Q: What does DFT (r2SCAN) give for LiLuSi2N4 (P21)?
A: The ΔH_f is -1.4 eV/atom.

Q: What does DFT-PBE give for rhombohedral LiAlO2 (R3m)?
A: The ΔH_f is -2.7 eV/atom.
In the lab, LiAlO2 (P41212) shows a formation enthalpy of -1190 kJ/mol (298 K, Kubaschewski's thermochemical tables).

Task: estimate the DFT-PBE result for HfOS (R3m).
Answer: ΔH_f -2.4 eV/atom

Task: estimate the DFT (r2SCAN) result for orthorhombic CaNiSn (Pnma).
Answer: ΔH_f -0.5 eV/atom

Q: What does r²SCAN+rVV10 give for AgAuCl2 (C2/m)?
A: The ΔH_f is -0.4 eV/atom.

Q: What does r²SCAN+rVV10 give for rhombohedral Rb3Cu3Sb2 (R-3m) (no spin)?
A: The ΔH_f is -0.3 eV/atom.

Task: estimate the DFT (r2SCAN) result for NaLa3Se5 (P63/mcm).
Answer: ΔH_f -2.1 eV/atom

Task: estimate the DFT (r2SCAN) result for rock-salt CaO (Fm-3m).
Answer: ΔH_f -3.2 eV/atom
Measurements on CaO (Fm-3m) find a formation enthalpy of -635.09 kJ/mol.

Task: estimate the DFT (r2SCAN) result for ScNiAs (R3m).
Answer: ΔH_f -1.1 eV/atom

Task: estimate the DFT (r2SCAN) result for hexagonal Mo2Cr3Si (P63/mmc).
Answer: ΔH_f 0.0 eV/atom

Q: What does optB86b-vdW give for tetragonal RaGa2Cl8 (I-4)?
A: The ΔH_f is -1.7 eV/atom.

Task: estimate the DFT (r2SCAN) result for monoclinic Na2Ta3Se9 (Pm) (no spin).
Answer: ΔH_f -0.9 eV/atom

Q: What does DFT (r2SCAN) give for magnetite (Fe3O4)?
A: The ΔH_f is -1.6 eV/atom.
Measurements on it find a formation enthalpy of -1118.4 kJ/mol (magnetite, 298.15 K).

Q: What does r²SCAN+rVV10 give for monoclinic SrPdCl6 (C2/c)?
A: The ΔH_f is -1.5 eV/atom.

Q: What does r²SCAN+rVV10 give for cubic Li3GaBr4 (Pm-3m)?
A: The ΔH_f is -1.3 eV/atom.

Q: What does DFT (r2SCAN) give for orthorhombic Sr2Co2O5 (Pmmm)?
A: The ΔH_f is -2.1 eV/atom.